r2SCAN+D3(BJ) run on PbFCl-type BiOBr finished: mean atomic volume = 20.9 Å³/atom; vs lab value: volume 20.64 Å³/atom (diffraction)
DD-RSH-CAM run on CdZn5S3Se3 (R3, #146), neutral S-site vacancy (V(S)) (site 3 of 3), 24-site supercell finished: calculated max. energy gap near E_F = 2.543 eV, calculated highest occupied to lowest unoccupied eigenvalue gap = 2.543 eV
r2SCAN meta-GGA run on shandite-type Rh3Pb2S2 finished: density of states N(E) averaged over approximately E_F ± 0.4 eV = 0.494 states/eV per atom
HSE06 hybrid DFT run on LaBrI2, 2D form finished: ionization energy = 6.91 eV